Calculated properties

crystal  space group  case  functional  remark  calculated E_g [eV]  lab value
cubic Al1 Au1 Zr1  F-43m  -  hybrid DFT (HSE06)  -  0.9  -
trigonal F6 In1 Na1 Sn1  P312  -0.5% biaxial strain in the (0001) plane  DFT (PBEsol)  -  2.8  -
hexagonal Ga3 Rh2 Y1  P6/mmm  -  HSEsol  -  0.0  -
Ga3Al2N5  I-4m2  at 6 GPa  hybrid DFT (HSE06)  -  4.0  Al0.4Ga0.6N (alloy, wurtzite, P63mc): band gap 4.22 eV (film, 295 K, optical transmission)
orthorhombic Cd1 La4 Ni1 O4  Cmmm  -  hybrid DFT (HSE06)  -  0.0  -
trigonal Pt1 S6 Sn1 Ti1  P3m1  -  mBEEF  -  0.5  -
rhombohedral Cd1 In1 Sb1 Te1  R3m  -  SCAN  doubtful: the gap is so narrow that the bands may be crossed or inverted  0.1  -
TaNbGe  Fmmm  +2% uniaxial strain along [001], other dimensions held  hybrid DFT (HSE06)  -  0.0  -
Cd6Te5Se  Cm  -  DFT (PBEsol)  -  0.5  -
NbPdGa  P-6m2  -  WC  -  0.0  -
rhombohedral Be1 S4 Zn3  R3m  -  rev-vdW-DF2  -  2.5  -
1T-PdSe2  P-3m1  +2% uniaxial strain along [0001], other dimensions held  hybrid DFT (HSE06)  -  0.0  PdSe2 (orthorhombic, Pbca): band gap 0.4 eV (polycrystal, thermal gap, p-type)
trigonal ordered ZrTe1.75Se0.25  P3m1  -  HSE06+D3(BJ)  -  0.0  -
tetragonal Be1 Hg3 S4  I-42m  -  mBJ  -  1.5  -
zinc-blende CdS  -  +1.5% shear strain between [110] and [001]  r2SCANh  -  2.1  unstrained CdS (zincblende, F-43m): band gap 2.4 eV (300 K, direct)
trigonal As1 In3 P2  P3m1  -  GW (G0W0@PBE)  -  0.7  -
HfTi2GeO8  Cmmm  -  DFT (PBEsol)  -  1.8  -
CN  Pnnm  -4.5% biaxial strain in the (010) plane  HISS  -  6.7  -
YPd2In  P63/mmc  at 9 GPa  SCAN  -  0.0  -
beta-MoGe2  -  +1.6% uniaxial strain along [001]  DFT-LDA  -  0.0  unstrained MoGe2 (phase not stated): band gap 0 eV (metallic, no gap)
orthorhombic Al1 As2 In3 P2  Amm2  +1.5% uniaxial strain along [001], other dimensions held  DD-r2SCANH  -  1.4  -
marcasite-type FeSe2  Pnnm  -  TPSSh  -  1.4  band gap 1.0 eV (orthorhombic)
trigonal As2 Na1 Rb1 Zn2  P-3m1  -  hybrid DFT (HSE06)  -  1.1  -
orthorhombic ordered Sc0.5Al0.5N  Pmc21  +1.5% uniaxial strain along [010]  hybrid DFT (HSE06)  -  2.7  -
monoclinic Ag2 Cd1 Ge1 Se3 Te1  Cm  -0.8% biaxial strain in the (010) plane  hybrid DFT (HSE06)  -  0.7  -
trigonal Ba1 Fe1 O6 Ru1  P312  -  hybrid DFT (HSE06)  doubtful  1.3  -
rhombohedral Cl3 Sc1  R-3  -  GW (G0W0@HSE06)  -  7.1  -
monoclinic Be2 Cd1 Se2 Te4 Zn3  C2  -1% uniaxial strain along [100]  PBEsol0  -  2.6  -
orthorhombic Cs2 Pd2 Pt1 Se4  Fmmm  -1.5% biaxial strain in the (010) plane  HLE17  -  1.2  -
ZrAl2Ge  I4/mmm  -  hybrid DFT (HSE06)  -  0.0  -
trigonal Be4 Pb2 S3 Se3  P3m1  on the lattice of Hg2Be4S3Se3  DFT (PBEsol)  -  0.0  -
tetragonal ordered Mg0.5Cd0.5Pt  I4/mmm  -  hybrid DFT (HSE06)  -  0.0  -